Within DFT-PBEsol, RuB2-type osmium diboride (under 3 GPa pressure) is found to have a cell volume per atom of 9.0 Å³ per atom. Measurements on OsB2 (Pmmn) at ambient pressure find a volume of 9.14 Å³/atom (diffraction).

Ti4Cd3Hg (I4/mmm) was studied in DFT-PBEsol, where its C13 equals 88.44 GPa, its C33 equals 144.9 GPa, its C44 equals 88.13 GPa, its maximum atom-resolved spin moment equals 0.608 μ_B, its ν_H equals 0.295 and its longitudinal sound velocity v_l (polycrystalline) equals 4.458 km/s.

MoNi (P4/mmm) (on the lattice of MoIr) was studied in DFT-PBEsol, where its ρ_0λ averaged over transport directions equals 6.306 10⁻¹⁶ Ω m², its resistivity–mean free path product in the basal plane equals 5.484 10⁻¹⁶ Ω m² and its ρλ figure of merit for c-axis transport equals 9.004 10⁻¹⁶ Ω m².

Within DFT-HSE06, Ag₂InLa₃ (P4/mmm) (same cell size and shape as Mg₂La₃In) is found to have a computed band gap of 0.00 eV.

Hf₂InMg (Fm3̄m) was studied in DFT-r2SCAN, where its E_form equals 0.02 eV atom⁻¹.

Within PET-OMAD-S (machine-learned potential), CaIrSn (P4/nmm) (remark: without LO-TO splitting) is found to have a highest optical phonon frequency at Γ of 212 cm⁻¹.

RbSeTl (R3m) (same cell size and shape as RbTlS) was studied in r2SCAN+D3(BJ)-ATM, where its computed band gap equals 1.75 eV.

Within DFT-HSE06, calcium ferrate(VI) (I4̄) (same cell size and shape as CaRuO₄) is found to have a total magnetic moment per atom of 0.00 μB per atom.

Within TASK, Cs₂F₅MoO (I4mm) is found to have a total magnetic moment per atom of 0.11 μB per atom.

TaN (P-62m) (-0.8% biaxial strain in the (0001) plane) was studied in PET-OMat-S (machine-learned potential) (remark: without LO-TO splitting), where its highest optical phonon frequency at Γ equals 685 cm⁻¹.

AgCl₄Li₃ (R3m) ((0001) biaxial strain, ε = +1%) was studied in SevenNet-l3i5 (machine-learned potential), where its elastic strain energy equals 0.485 meV atom⁻¹ and its half-trace of the in-plane stress tensor (compression negative) equals 0.342 GPa.

Hf2N (R-3m) was studied in OFR2, where its electronic density of states near the Fermi level (within about 0.2 eV) equals 0.700 states/eV per atom and its average v_F equals 3.931 10⁵ m/s.